DFT results

Calculations on Ni3Co2Fe5 (P4/mmm) with LDA yield a near-Fermi-level density of states (DOS, window half-width ≈ 0.2 eV) of 1.271 states/eV per atom, a spin polarization P close to the Fermi level of 17.34 % and a maximum spin magnetic moment on a single atom of 2.435 μ_B.
With PBE0@PBE, we obtain for cubic zirconium(IV) oxide (Fm-3m) a calculated minimum direct band gap of 6.442 eV. In experiments on ZrO2 (monoclinic, P21/c), the smallest direct gap is 5.3 eV (electron energy loss spectroscopy).